{"compound": "rhombohedral MnAl2TiO6", "space_group": "R3", "system": "ε_biax = +0.5% in the (0001) plane", "method": "HSE06", "remark": "not the ground state", "volume [Å3/atom]": 10}
{"compound": "trigonal InGa5P2Sb4", "space_group": "P3m1", "system": "at p = 4 GPa", "method": "r2SCAN", "volume [Å3/atom]": 25}
{"compound": "Li4FeN2", "space_group": "Immm", "method": "r2SCAN", "remark": "doubtful: this method may have relaxed the cell to another structure than the given one", "volume [Å3/atom]": 12}
{"compound": "Cs2UO4", "space_group": "Cmmm", "system": "+2% uniaxial strain along [100]", "method": "HSE06", "volume [Å3/atom]": 27}
{"compound": "trigonal YZrSbO6", "space_group": "P-31c", "method": "MACE-MPA-0 (machine-learned potential)", "volume [Å3/atom]": 14}
{"compound": "beta-CuCNS", "space_group": "P63mc", "method": "r2SCAN", "volume [Å3/atom]": 17, "lab value": "CuCNS (Pbca): volume 16.53 Å³/atom (diffraction)"}
{"compound": "monoclinic VMo3B4", "space_group": "Pm", "method": "PBEsol", "volume [Å3/atom]": 10}
{"compound": "C2H2N2O", "space_group": "Pnma", "system": "at 4 GPa", "method": "r²SCAN+D3(BJ)", "volume [Å3/atom]": 9}
{"compound": "tetragonal MnPd5As", "space_group": "P4/mmm", "system": "parallel spins", "method": "SCAN+rVV10", "volume [Å3/atom]": 15}
{"compound": "tetragonal TaMo3Ru10Co2", "space_group": "I4/mmm", "method": "r2SCAN", "volume [Å3/atom]": 14}
{"compound": "Hf3PN", "space_group": "Cmcm", "method": "r2SCAN", "volume [Å3/atom]": 15}
{"compound": "trigonal Hf2Sn3Te10", "space_group": "P-3m1", "method": "rev-vdW-DF2", "volume [Å3/atom]": 31}
{"compound": "hexagonal RbY2TlSe4", "space_group": "P-6m2", "method": "rSCAN", "volume [Å3/atom]": 30}
{"compound": "tetragonal Nb3MoRu2", "space_group": "P4/mmm", "system": "-1.5% [001] uniaxial strain", "method": "r2SCAN", "volume [Å3/atom]": 16}
{"compound": "Pt5SnSb", "space_group": "P4/mmm", "method": "r2SCAN", "volume [Å3/atom]": 18}
{"compound": "monoclinic Ba3SrAu2O", "space_group": "C2/m", "system": "+1% [010] uniaxial strain", "method": "r2SCAN", "volume [Å3/atom]": 32}